ordered Rb0.8K0.2H (R-3m, rhombohedral) by HSE06 → calculated minimum direct energy gap 3.980 eV
Cs2Ga2As2O(110) surface (C2/m, monoclinic), t_film = 7.6 Å by HISS+SOC → calculated minimum direct energy gap 2.290 eV
BaCdOS(11-20) surface (P6_3mc, hexagonal), t_film = 10.4 Å by HSE06 → calculated minimum direct energy gap 3.150 eV
NaLiTe (P4/nmm), (100) surface, 13.4 Å film by GW (G0W0 from r²SCAN) → calculated minimum direct energy gap 3.870 eV
YbAuSb(10-10) surface (P6_3mc, hexagonal), t_film = 8.1 Å by HSE06 (remark: doubtful) → calculated minimum direct energy gap 0.403 eV
ordered Mg0.5Zn0.5O(100) surface (Pna2_1, orthorhombic), t_film = 8.5 Å by HSE06 → calculated minimum direct energy gap 3.654 eV [experimental value: Mg0.5Zn0.5O (alloy, P63mc): band gap 4.5 eV (film)]
PbHfO3(110) surface (C2/m, monoclinic), t_film = 11.2 Å by HSE06 → calculated minimum direct energy gap 3.856 eV [experimental value: bulk PbHfO3 (perovskite, Pbam): band gap 3.4 eV (optical measurement)]
B2CS (I-42d, tetragonal) by r²SCAN+rVV10 → calculated minimum direct energy gap 1.595 eV
RbAu2AsS4(001) surface (I222, orthorhombic), t_film = 8.6 Å by vdW-DF-C09 → calculated minimum direct energy gap 1.978 eV
LiC2HO2(010) surface (P-1, triclinic), t_film = 9.4 Å by PBEsol → calculated minimum direct energy gap 2.994 eV
gamma′-GaSe, nanosheet, 2-layer by r²SCAN+rVV10 → calculated minimum direct energy gap 1.904 eV [experimental value: bulk GaSe (ε, P-6m2): smallest direct gap 2.03 eV (single crystal, 300 K, from excitonic lineshape fit to absorption edge, E perpendicular to c, optical absorption)]
Si-III(110) surface, H-passivated thin film, t = 9.3 Å by HSE06 → calculated minimum direct energy gap 0.986 eV [experimental value: bulk Si (BC8, Ia-3): band gap 0.03 eV (direct)]
Mg2Zn3STe4(11-20) surface (R3m, rhombohedral), t_film = 6.4 Å by HSE06 → calculated minimum direct energy gap 2.860 eV
CsCl-type CsH (Pm-3m), (110) surface, 10.5 Å film by HSE06 → calculated minimum direct energy gap 3.518 eV [experimental value: CsH (Fm-3m): band gap 4.4 eV (at zero pressure)]
Mg4SeTe3 (R3m), (11-20) surface, 8.9 Å film by HSEsol → calculated minimum direct energy gap 3.276 eV
AgNO3(001) surface (P2_12_12, orthorhombic), t_film = 5.1 Å by HSEsol → calculated minimum direct energy gap 4.656 eV
K2HgGeSe4(100) surface (I-42m, tetragonal), t_film = 7.9 Å by HSE06 → calculated minimum direct energy gap 3.062 eV
Ag2CdSiS4(100) surface (I-42m, tetragonal), t_film = 5.5 Å by HSE12 → calculated minimum direct energy gap 3.815 eV [experimental value: bulk Ag2CdSiS4 (Pmn21): band gap 2.56 eV (powder, diffuse reflectance)]
AuSbS2(001) surface (P-1, triclinic), t_film = 11.9 Å by HSE06 → calculated minimum direct energy gap 2.179 eV
NaYSSe(11-20) surface (R3m, rhombohedral), t_film = 4.0 Å by HSE06 → calculated minimum direct energy gap 3.813 eV
SrCaMgP2 (Cmc2_1, orthorhombic) by r²SCAN+D3(BJ) → calculated minimum direct energy gap 1.676 eV
orthorhombic YbCoO3 by PBEsol (remark: 4f levels left out) → calculated minimum direct energy gap 0.392 eV
K2CdSbH (P21/m), (100) surface, 21.2 Å film by HSE06 → calculated minimum direct energy gap 1.312 eV
CaMg5Se6 (C2/m, monoclinic) by HISS+SOC → calculated minimum direct energy gap 3.826 eV, m_h* (harmonic average over directions) 0.381 mₑ
ordered In0.75Ga0.25Se (Cm, monoclinic), nanosheet, 1 monolayer by r²SCAN+rVV10 → calculated minimum direct energy gap 2.045 eV
In2B2As3Sb(010) surface (Cm, monoclinic), t_film = 3.7 Å by HSEsol → calculated minimum direct energy gap 1.905 eV
KGaH2 (Cmcm), (001) surface, 13.5 Å film by HSE06 → calculated minimum direct energy gap 0.565 eV
ordered Mg0.5Cd0.5S(11-20) surface (R3m, rhombohedral), t_film = 4.1 Å by HSE06 → calculated minimum direct energy gap 3.715 eV
BeZn3Se4(100) surface (I-42m, tetragonal), t_film = 11.0 Å by WC → calculated minimum direct energy gap 1.039 eV
Ca2LaBiO6 (R-3) by HSE06 → calculated minimum direct energy gap 4.366 eV
Fr2ThI6(10-10) surface (P-3m1, trigonal), t_film = 21.8 Å by HSE06 → calculated minimum direct energy gap 4.166 eV
Fr2RbLuF6(110) surface (Fm-3m, cubic), t_film = 6.8 Å by r2SCAN → calculated minimum direct energy gap 5.167 eV